- tantalum gallium fluoride (TaGa2F8) [C2/m, monoclinic]: rVV10 (remark: without LO-TO splitting) ω_max(Γ) 675 cm⁻¹
- Zr3TiO [Pm-3m]: HISS (remark: without LO-TO splitting) ω_max(Γ) 502 cm⁻¹
- Ge2S3 [R-3m]: rev-vdW-DF2 (remark: without LO-TO splitting) ω_max(Γ) 333 cm⁻¹
- NiPdAu2In8 [I4/mmm]: MACE-MPA-0 (machine-learned potential) (remark: without LO-TO splitting) ω_max(Γ) 154 cm⁻¹
- strontium thorium bromide (SrThBr6) [R-3, rhombohedral], +1% biaxial strain parallel to (0001): r²SCAN (remark: without LO-TO splitting) ω_max(Γ) 186 cm⁻¹
- MgZn2Ga3 intermetallic [Cmmm, orthorhombic]: PET-OMat-S (machine-learned potential) (remark: without LO-TO splitting) ω_max(Γ) 216 cm⁻¹
- thorianite (ThO2): r²SCAN (remark: without LO-TO splitting) ω_max(Γ) 452 cm⁻¹ [experimental value: highest zone-centre phonon = 465.7 cm⁻¹ (Raman)]
- ZnCrF6 [R-3], +1.2% uniaxial strain along [0001]: MACE-MPA-0 (machine-learned potential) (remark: without LO-TO splitting) ω_max(Γ) 565 cm⁻¹